Task: estimate the r2SCAN meta-GGA result for zircon-type ZrSiO4 (remark: doubtful).
Answer: CBM effective mass 3.38 m_e

Q: What does DFT (PBE) give for cubic Ge1 Hg3 Ni2 (No. 227)?
A: The mean atomic volume is 17.0 Å³/atom.

Task: estimate the DFT (PBE) result for tetragonal Hf3 N8 Ti5 (No. 123).
Answer: mean atomic volume 10.5 Å³/atom

Q: What does MACE-MPA-0 (machine-learned potential) give for rhombohedral As2 In5 P1 Sb2 (No. 160)?
A: The mean atomic volume is 31.5 Å³/atom.

Task: estimate the DFT-LDA result for rhombohedral Cs1 H2 Tl1 (No. 166).
Answer: theoretical electronic band gap 0.00 eV

Q: What does DFT-LDA give for tetragonal O2 Sn1 Zn1 (No. 129)?
A: The mean atomic volume is 13.6 Å³/atom.

Task: estimate the DFT (PBE) result for orthorhombic Fe1 Ge2 Ni1 (No. 26) (-2.25% equibiaxial strain in (001), other strain components zero).
Answer: mean nearest-neighbour (NN) spacing 2.335 angstrom, shortest bond length from Ge to its first coordination sphere 2.331 angstrom and distance from germanium to the furthest atom in its first coordination sphere 2.774 angstrom

Task: estimate the DFT-LDA result for half-Heusler yttrium platinum antimonide (biaxially strained by -2% in the (001) plane).
Answer: theoretical electronic band gap 0.32 eV
In experiments on unstrained YPtSb (F-43m), the band gap is 0.16 eV (high-temperature resistivity).

Q: What does MACE-MPA-0 (machine-learned potential) give for tetragonal Cd2 Se1 Te1 (No. 129) (P4/nmm starting geometry) (remark: doubtful: it includes the strain energy of another functional's geometry)?
A: The enthalpy of formation is -0.38 eV atom⁻¹.

Task: estimate the PET-MAD-S 1.6+D3(BJ) (machine-learned potential) result for trigonal Se7 Te1 W4 (No. 156) (remark: without LO-TO splitting).
Answer: highest optical phonon frequency at Γ 311 cm^-1

Q: What does DFT (PBEsol) give for tetragonal Al2 Co1 Pt1 (No. 123)?
A: The a-axis lattice constant is 2.964 angstrom, the lattice constant c is 5.842 angstrom, the ρ is 9.962 g/cm3 and the mean nearest-neighbour (NN) spacing is 2.521 angstrom.

Task: estimate the SevenNet-0+D3(BJ) (machine-learned potential) result for orthorhombic In2 O5 Pb2 (No. 46).
Answer: shear modulus (VRH average) 29.09 GPa, isotropic Young's modulus in the Voigt–Reuss–Hill (VRH) scheme 77.10 GPa, Poisson's ratio (Voigt–Reuss–Hill average) 0.325, speed of sound (longitudinal, polycrystalline) 3.709 km s⁻¹, isotropic aggregate VS 1.887 km s⁻¹ and θD from the mean sound velocity 248.0 K

Q: What does rigid-ion Morse (force field) give for cubic strontium titanium trioxide (biaxially strained by +1.5% in the (001) plane)?
A: The total energy per atom referenced to zero strain is 4.145 meV/atom and the mean in-plane stress σ∥ (positive = tensile) is 3.580 GPa.

Q: What does r2SCAN meta-GGA give for tetragonal Al2 La1 O6 Y1 (No. 121) (-1.5% equibiaxial strain in (001), other strain components zero)?
A: The CBM effective mass is 0.60 m_e.

Q: What does HSE06 hybrid DFT give for tetragonal Hf1 O6 Pb2 Ti1 (No. 99)?
A: The theoretical min. direct gap is 4.075 eV.

Q: What does PBE+D3(BJ) give for trigonal Mo1 Se8 Ta1 W2 (No. 156)?
A: The mean atomic volume is 20.2 Å³/atom.

Task: estimate the TPSS result for tetragonal Co3 Cu3 Pt2 (No. 115) (under uniaxial strain of +2.25% in the [001] direction).
Answer: electronic density of states near the Fermi level (within about 0.2 eV) 0.976 states/eV per atom, electron spin polarization in an energy window around EF -62.16 % and maximum local spin moment 1.812 μ_B

Q: What does DFT-LDA give for orthorhombic Si2 Ti1 V1 (No. 65)?
A: The electronic density of states near the Fermi level (within about 0.2 eV) is 0.660 states/eV per atom.

Q: What does DFT-LDA give for T2-MgAl2C2 (No. 164) (biaxially strained by -2.4% in the (11-20) plane) (remark: doubtful: the k-points may have missed a band edge, or a crossing of bands)?
A: The CBM effective mass is 0.39 m_e.

Task: estimate the LDA+SOC result for tetragonal germanium disulphide (No. 137).
Answer: mean atomic volume 20.8 Å³/atom
Measurements on GeS2 (I-42d) find a volume of 22.88 Å³/atom (diffraction).

Q: What does r2SCAN meta-GGA give for monoclinic Eu1 O2 Sr1 (No. 10)?
A: The electronic density of states near the Fermi level (within about 0.4 eV) is 0.432 states/eV per atom, the electron spin polarization in an energy window around EF is 81.14 % and the maximum local spin moment is 6.657 μ_B.

Task: estimate the AM05 result for tetragonal Ge1 Si3 (No. 115).
Answer: shear modulus (VRH average) 58.05 GPa, isotropic Young's modulus in the Voigt–Reuss–Hill (VRH) scheme 141.5 GPa, elastic constant C11 168.8 GPa, elastic constant C12 28.44 GPa and elastic constant C13 54.64 GPa

Q: What does DFT (PBEsol) give for GaB2P3 (Cmc21) (+2.4% biaxial strain in the (100) plane)?
A: The total energy per atom referenced to zero strain is 15.86 meV/atom and the mean in-plane stress σ∥ (positive = tensile) is 7.376 GPa.

Q: What does DFT (PBEsol) give for L10 iron palladium (ferromagnetic (001) planes stacked antiferromagnetically)?
A: The mean atomic volume is 13.3 Å³/atom.

Task: estimate the DFT (PBE) result for rhombohedral Ge1 Mg2 O6 Si1 (No. 146).
Answer: CBM effective mass 0.40 m_e

Q: What does DFT-LDA give for FeCoB2 (P21/m)?
A: The electronic density of states near the Fermi level (within about 0.2 eV) is 0.648 states/eV per atom, the electron spin polarization in an energy window around EF is -68.78 % and the maximum local spin moment is 1.181 μ_B.

Task: estimate the DFT (PBEsol) result for rhombohedral Cd5 S3 Se2 (No. 160) (under uniaxial strain of +0.75% in the [0001] direction).
Answer: CBM effective mass 0.08 m_e

Task: estimate the DFT (PBE) result for CsKClI (R3m) (+3.38% shear strain between [1-100] and [0001]).
Answer: total (electronic + ionic) dielectric constant 6.4

Task: estimate the PBE+D3(BJ) result for hexagonal Mo2 Nb1 Re1 S8 (No. 187).
Answer: a-axis lattice constant 3.201 angstrom, lattice constant c 23.71 angstrom, ρ 5.742 g/cm3, mean nearest-neighbour (NN) spacing 2.412 angstrom, shortest bond length from Mo to its first coordination sphere 2.409 angstrom and distance from molybdenum to the furthest atom in its first coordination sphere 2.415 angstrom

Task: estimate the DFT (PBE) result for 2H-gallium monoarsenide.
Answer: theoretical min. direct gap 0.148 eV
Experiment gives GaAs (zincblende, F-43m) a band gap of 1.43 eV.

Task: estimate the DFT (PBEsol) result for orthorhombic Mo1 Ni3 (No. 59) (+2.25% [010]/[001] shear strain).
Answer: electronic density of states near the Fermi level (within about 0.2 eV) 0.780 states/eV per atom, total energy per atom referenced to zero strain 1.954 meV/atom and shearing stress 2.423 GPa

Task: estimate the DFT (PBE) result for Sc3AlGaN5 (Imm2) (+1.5% biaxial strain in the (010) plane).
Answer: lowest zone-center optical phonon frequency (negative if imaginary) 99.27 cm^-1